Simulation summary

Q: What does GLLB-SC give for orthorhombic MgTiGeO5 in Amm2, no. 38 ((100) biaxial strain, ε∥ = +4.5%, ε⊥ = 0)?
A: The calculated band gap is 4.3 eV.

Q: What does optB88-vdW give for tetragonal ordered Mg0.5Zn0.5O in P-4m2, no. 115 ((001) biaxial strain, ε∥ = +1.5%, ε⊥ = 0)?
A: The calculated band gap is 2.0 eV.
As measured, Mg0.5Zn0.5O (alloy, P63mc) has a band gap of 4.5 eV (film).

Task: estimate the PBE+D3(BJ) result for Cd2Ti2P3Cl3 in C2/m (at 4.5 GPa) (remark: doubtful: the gap is so narrow that the bands may be crossed or inverted).
Answer: calculated band gap 0.1 eV

Task: estimate the HSE06 result for TiGeSi2O8 in Immm (+2% biaxial strain in the (100) plane).
Answer: calculated band gap 3.5 eV

Q: What does LDA give for tetragonal MgScSe2I in I-4m2, no. 119?
A: The calculated band gap is 1.7 eV.

Task: estimate the HSE06@PBE result for trigonal Mg3SSeTe in P3m1, no. 156 (under uniaxial strain of +1% in the [11-20] direction).
Answer: calculated band gap 2.1 eV

Task: estimate the RPBE result for rhombohedral MnRuO3 in R3c, no. 161 (biaxial ε∥ = -2%, (0001) plane).
Answer: calculated band gap 0.0 eV

Task: estimate the HSE06 result for rhombohedral PbMg4SeTe4 in R3m, no. 160.
Answer: calculated band gap 2.0 eV

Q: What does GW (G0W0 from PBE) give for trigonal GaYN2 in P3m1, no. 156?
A: The calculated band gap is 1.5 eV.

Q: What does WC give for Ga2SbBi in R3m?
A: The calculated band gap is 0.0 eV.

Q: What does HSE06@PBE give for Sn2BiTaO6 in Pmm2?
A: The calculated band gap is 2.5 eV.

Task: estimate the LDA result for 3R-WS2 (biaxial ε∥ = -4.5%, (0001) plane).
Answer: calculated band gap 1.0 eV
Experimentally, unstrained WS2 (3R, R3m) has an optical gap of 2.07 eV.

Q: What does HSE06@PBE give for InGa2AlO6 in R3?
A: The calculated band gap is 4.3 eV.

Q: What does PBEsol0 give for monoclinic Ga6AlP2As5 in Cm, no. 8?
A: The calculated band gap is 2.1 eV.

Q: What does r2SCAN give for YGa2 in P6/mmm (+1.5% uniaxial strain along [0001])?
A: The calculated band gap is 0.0 eV.
When unstrained YGa2 (C32, P6/mmm) is measured, the band gap is 0 eV (a metal, no gap).

Task: estimate the PW91 result for monoclinic ordered W0.5Mo0.5Si2 in C2/m, no. 12 (biaxial ε∥ = -2%, (001) plane).
Answer: calculated band gap 0.0 eV

Q: What does LDA (VWN) give for tetragonal Sr2AgO4 in I4/mmm, no. 139 (under uniaxial strain of +1.5% in the [100] direction)?
A: The calculated band gap is 0.0 eV.

Q: What does r2SCAN+rVV10 give for tetragonal In2NiF4 in I4/mmm, no. 139 (remark: not the ground state)?
A: The calculated band gap is 2.1 eV.

Task: estimate the PBEsol result for cubic HfSi5N8 in F-43m, no. 216.
Answer: calculated band gap 3.2 eV

Task: estimate the revPBE result for monoclinic LiAg7O4 in C2/m, no. 12.
Answer: calculated band gap 0.6 eV

Q: What does LDA+U give for cubic ordered Ba0.5Sr0.5ZrO3 in Fm-3m, no. 225?
A: The calculated band gap is 3.2 eV.

Q: What does r2SCAN give for AlPO4 in P3121 (on the lattice of FePO4)?
A: The calculated band gap is 5.9 eV.
Experimentally, unstrained AlPO4 (phase not stated) has an optical gap of 8.1 eV.

Q: What does PBE+D3 give for tetragonal KLaAu4O8 in I-4, no. 82 (at the lattice parameters of RbLaAu4O8)?
A: The calculated band gap is 1.5 eV.

Task: estimate the vdW-DF-cx result for rhombohedral PtPdSTe in R3m, no. 160.
Answer: calculated band gap 0.0 eV